Simulation summary

When orthorhombic CsHgZn₃As₃ (Pmm2) is calculated with PET-OMAD-S (machine-learned potential), the ΔHf is -0.19 eV/atom. When BaLaPt2Zn2 (P-3m1) is calculated with hybrid DFT (HSE06), the ΔHf is -0.85 eV/atom. We ran MACE-MPA-0 (machine-learned potential) on orthorhombic InNbO₄ (Cmcm) and found that its ΔHf is -2.25 eV/atom. We ran r²SCAN+SOC on monoclinic Cu₄SiGeS₄Te₂ (Cm) and found that its ΔHf is -0.35 eV/atom. When hexagonal BaCu₂ (P6/mmm) is calculated with MS-B86bl, the ΔHf is 0.03 eV/atom. When Heusler FeCo₂Ge (Fm3̄m) is calculated with hybrid DFT (HSE06), the ΔHf is -0.37 eV/atom. When FeCo2Ge (Fm-3m) is measured, the formation enthalpy is -46 kJ/mol (give or take 0.022, at 298 K, by direct synthesis calorimetry). We ran DFT (r2SCAN) on CaLaZr2O6 (R32) and found that its ΔHf is -3.49 eV/atom. When Mo2Sn3Pb (Fmm2) is calculated with BEEF-vdW, the ΔHf is 0.17 eV/atom. We ran DFT (LDA) on orthorhombic Cs₂K₂H₃Br (Pmmm) and found that its ΔHf is -0.65 eV/atom. When cubic VRh (Pm3̄m) is calculated with RPA@PBEsol (remark: doubtful: it includes the strain energy of another functional's geometry), the ΔHf is -0.24 eV/atom. We ran rev-vdW-DF2 on MgPb4S5 (R3m) (remark: doubtful: it includes the strain energy of another functional's geometry) and found that its ΔHf is -0.63 eV/atom. We ran DFT (PBEsol) on Nb3Ga (Pmmn) and found that its ΔHf is -0.12 eV/atom. When monoclinic Ti₂H (C2/m) is calculated with DFT (r2SCAN), the ΔHf is -0.23 eV/atom. We ran hybrid DFT (HSE06) on HfSnO (P3m1) and found that its ΔHf is -1.55 eV/atom. We ran DFT (LDA) on orthorhombic HfNb₂Ni₆Ga₃ (Immm) (remark: doubtful: it includes the strain energy of another functional's geometry) and found that its ΔHf is -0.47 eV/atom. When rhombohedral Ti₂VC₂ (R3̄m) is calculated with hybrid DFT (HSE06), the ΔHf is -0.77 eV/atom. We ran DFT (LDA) on monoclinic Ca₂SiO₄ (C2/c) and found that its ΔHf is -3.46 eV/atom. In experiments on Ca2SiO4 (phase not stated), the formation enthalpy is -538.5 kcal/mol (298 K). When tetragonal VSiSb (P4/nmm) is calculated with PET-MAD-S 1.6 (machine-learned potential), the ΔHf is -0.25 eV/atom. We ran DFT (PBEsol) on orthorhombic SnSi₅C₆ (Pmm2) and found that its ΔHf is -0.05 eV/atom. When tetragonal Zn₄SnS₅ (I4/mmm) is calculated with DFT (r2SCAN), the ΔHf is -0.57 eV/atom. When thortveitite-type Sc₂Ge₂O₇ is calculated with DFT (PBEsol), the ΔHf is -2.64 eV/atom. We ran LAK on tetragonal Zr₂SiGeO₈ (I4̄m2) (remark: doubtful: it includes the strain energy of another functional's geometry) and found that its ΔHf is -3.18 eV/atom. We ran DFT (r2SCAN) on tetragonal Sc₂NiAl (P4/mmm) and found that its ΔHf is -0.49 eV/atom. We ran r²SCAN+SOC on Hf4AuZnN2 (P-6m2) (remark: doubtful: it includes the strain energy of another functional's geometry) and found that its ΔHf is -1.12 eV/atom.